Computed values

PBE run on SiO2 in Cmcm finished: theoretical bandgap = 4.0 eV [experiment: SiO2 (phase not stated): band gap = 9.0 eV (indirect)]
PBE run on ReCoBe4 in F-43m finished: largest site-resolved magnetic moment = 0.88 μB, saturation magnetization = 0.24 T, magnitude of the spin polarisation P at the Fermi energy = 7 %, energy by which FM order is favored over the best competing order = 29 meV per magnetic atom
r2SCAN+rVV10 run on KC2N3 in Cm finished: theoretical minimum direct energy gap = 3.28 eV
r2SCAN run on Li2Mg3Ge2 in Ibam finished: E_f = -0.4 eV/atom
r2SCAN run on Mn3ReN4 in Cmcm finished: net magnetic moment μ = 0.0 μ_B/atom
r2SCAN run on CsH4F5 in I41/a finished: mean atomic volume = 16 Å³/atom
r2SCAN run on MnCr2Se4 in C2/m finished: theoretical bandgap = 0.8 eV
PBE run on KMnAs in P4/nmm finished: ρ = 3.78 g/cm³, cohesive energy = 2.96 eV/atom
r2SCAN run on Ni2TiIrO6 in R3 finished: largest site-resolved magnetic moment = 1.49 μB, saturation magnetization = 0.35 T, magnitude of the spin polarisation P at the Fermi energy = 100 %, energy by which FM order is favored over the best competing order = 34 meV per magnetic atom
an independent-particle absorption spectrum (r2SCAN, shifted to HSE06's gap) run on In2Si2O7 in C2/m, gap: HSE06, wavelength: 589, thickness: 500 finished: theoretical optical absorption edge minus bandgap = 0.21 eV, difference in optical absorption threshold between polarizations = 0.75 eV, α at λ = 589 nm = 0.00 per μm, photovoltaic efficiency limit for an absorber thickness of 500 nm = 0.0 %, refractive index n (λ = 589 nm) = 1.76, birefringence Δn at 589 nm = 0.069
r2SCAN run on Na3Cr4O12 in R3 finished: net magnetic moment μ = 0.0 μ_B/atom
r2SCAN run on 1T-NiTe2 in P-3m1 finished: mean atomic volume = 23 Å³/atom [experiment: volume = 22.94 Å³/atom (diffraction)]
HSE06 run on La2S3 in Cmcm finished: theoretical minimum direct energy gap = 1.98 eV [experiment: La2S3 (γ, Th3P4-defect structure, I-43d): optical gap = 2.8 eV]
r2SCAN run on Li2CdSnS4 in Pmn21 finished: E_f = -1.0 eV/atom
r2SCAN run on YScNi2Si4 in Pmma finished: E_f = -0.8 eV/atom
r2SCAN run on Li9Cr2N7 in R3 finished: mean atomic volume = 10 Å³/atom
PBE run on MgBe2F6 in C2 finished: E_f = -3.3 eV/atom
r2SCAN+rVV10 run on Rb2Li3I5 in C2/m finished: E_f = -1.5 eV/atom
r2SCAN run on Na4FeO4 in P-1 finished: theoretical minimum direct energy gap = 1.12 eV
r2SCAN run on Hg2CdO2(SeO4) in P-1 finished: theoretical bandgap = 1.6 eV
r2SCAN+U run on zircon-type DyCrO4 finished: Li intercalation capacity = 94 mAh/g, average lithium insertion voltage = 2.48 V
r2SCAN run on NbCoP in Pnma finished: mean atomic volume = 13 Å³/atom
HSE06 run on S in R-3 finished: theoretical minimum direct energy gap = 3.02 eV
PBE run on Tb3Pd4Ge4 in Immm finished: E_f = -0.9 eV/atom